Calculated properties

BaSrHfTiO6 (Pmm2), -1.5% biaxial strain in the (001) plane
functional: DFT-LDA
remark: without LO-TO splitting
top zone-centre optical mode: 866 cm^-1

FeRu3PtNi3 (P-4m2)
functional: DFT (PBEsol)
enthalpy of formation: 0.06 eV/atom

MoSSe (#187)
functional: HSE06@PBE
calculated band-gap energy: 1.20 eV
measured: MoSSe (P3m1): optical gap 1.78 eV (film, 1 layer, 0 K, photoluminescence of the neutral exciton)

AlNi (#166), +1.5% biaxial strain in the (0001) plane
functional: DFT (PBE)
density of states within about 0.2 eV of the Fermi energy: 0.408 states/eV per atom
average electron speed at the Fermi level: 6.322 10⁵ m/s
strain energy per atom: 5.212 meV per atom
average in-plane stress (tensile positive): 4.190 GPa